Calculated properties

CuAlS₂ [R3̄m] by r²SCAN → volume 18.5 Å³/atom; vs experiment: CuAlS2 (I-42d): volume 18.57 Å³/atom (diffraction)
BiInCl₆ [R3̄] by PET-OMat-S+D3(BJ) (machine-learned potential) → lowest optical phonon at the zone centre (negative if imaginary) 59.30 cm⁻¹